When Be2LiNaSb2 (P4mm) is calculated with DD-RSH-CAM, the calculated band gap is 1.22 eV.
When Ge2V2Zr (P4/mbm) is calculated with DFT (LDA), the calculated band gap is 0.00 eV.
When MoTa2Ti6(11-20) surface (P-3) (15.7 Å thick) is calculated with rev-vdW-DF2, the calculated band gap is 0.00 eV.
We ran DFT-HSE06 on a (001)-oriented film of Mg2Sc2Zr (≈11-Å-thick layer with the outermost Mg substituted by Li, indices in the ordered crystal's lattice basis) and found that its calculated band gap is 0.00 eV.
When the (101) surface of BaCaPb (P4/nmm) (13.3 Å film) is calculated with r2SCAN+rVV10 (remark: doubtful: the gap is so narrow that the bands may be crossed or inverted), the calculated band gap is 0.03 eV.
When the (100) surface of Ag2SnTe3 (Cmc21) (6.7 Å film) is calculated with DFT-HSE06, the calculated band gap is 1.53 eV. As measured, bulk Ag2SnTe3 (phase not stated) has a band gap of 0.08 eV (electrical).
We ran DFT-PBEsol on a (10-10) film of Hf2Co3Ge (about 9 Å thick (on the ordered crystal's own axes), with Cu for the outermost Co) and found that its calculated band gap is 0.00 eV.
When Cu2S3Si (Cmc21) is calculated with SCAN0, the calculated band gap is 3.41 eV. Experiment gives Cu2S3Si (Cc) a band gap of 2.56 eV (powder).